Simulation summary

crystal; space group; system; experiment; method; remark; result
tetragonal Ni3Co3Fe2; P-4m2; -2.4% isotropic strain within the (001) plane; -; GGA-PBE; -; "mean density of states in a window of roughly ±0.2 eV centred on EF 0.814 states/eV per atom; spin polarization P close to the Fermi level -61.70 %; maximum local spin moment 2.726 μB; E_strained − E_unstrained 10.46 meV atom⁻¹; mean in-plane stress (negative in compression) -6.537 GPa"
hexagonal MgS (magnesium monosulfide); P63mc; pressure: 12 GPa; MgS (cubic, Fm-3m) at ambient pressure: density 2.68 g/cm³ (theoretical density); GGA-PBEsol; -; "lattice parameter a 3.837 angstrom; c lattice constant 12.14 angstrom; ρ 2.418 g/cm³; nearest-neighbor distance averaged over all atoms 2.324 angstrom; mean bond length between the Mg site and its 4 nearest neighbours 2.326 angstrom"
monoclinic ScLiAs2O7; C2; -1.2% axial strain in the [100] direction; -; GGA-PBEsol; -; "d_max from Li to its first coordination shell 2.166 angstrom; mean lateral strain ε_lat 0.303 %"
tetragonal Sb2Sr2CaFe2O8; I4/mmm; -; -; PBE+D3(BJ); -; calculated band-gap energy 0.00 eV
orthorhombic VTiGe2; Pmmm; -; -; PET-MAD-S 1.6 (machine-learned potential); -; "GH 48.76 GPa; Hill Young's modulus EH 129.8 GPa; polycrystalline Poisson's ratio ν (Hill average) 0.331; aggregate compressional wave velocity VP 5.358 km s⁻¹; speed of sound (shear waves, polycrystal) 2.695 km s⁻¹; ΘD (elastic) 364.1 K"
tetragonal LaAlO3 (lanthanum aluminium oxide); I4/mcm; -; LaAlO3 (perovskite, R-3c): band gap 5.6 eV; GGA-PBE; -; calculated band-gap energy 3.59 eV
orthorhombic B2NP; Pmm2; -; -; GFN1-xTB (tight binding); doubtful; direction-averaged hole mass mh (harmonic mean) 0.499 m_0
trigonal Zn5CdS6; P3m1; -; -; r²SCAN; -; "GH 30.42 GPa; Hill Young's modulus EH 80.25 GPa; elastic stiffness constant C11 114.9 GPa; elastic stiffness constant C12 55.15 GPa; elastic stiffness constant C13 45.20 GPa"
Nowotny–Juza lithium zinc nitride; -; -; volume 9.67 Å³/atom (diffraction); revPBE+D3(BJ); -; V/N 9.3 Å³/atom
Sn3Ge3N8; P-6; -2% biaxial strain in the (0001) plane; -; GGA-PBEsol; -; "E_strained − E_unstrained 8.179 meV atom⁻¹; mean in-plane stress (negative in compression) -4.561 GPa"
willemite-II trisilicon tetranitride; -; -; -; revPBE; doubtful: it includes the strain energy of another functional's geometry; relative energy vs. the P31c polymorph 106.1 meV atom⁻¹
orthorhombic SnTiSr2O6; Pmm2; -; -; GGA-PBEsol; -; "lattice parameter a 3.982 angstrom; b-axis lattice constant 7.919 angstrom; c lattice constant 4.010 angstrom; ρ 5.750 g/cm³; nearest-neighbor distance averaged over all atoms 2.090 angstrom; distance from tin to the closest atom in its first coordination shell 1.991 angstrom"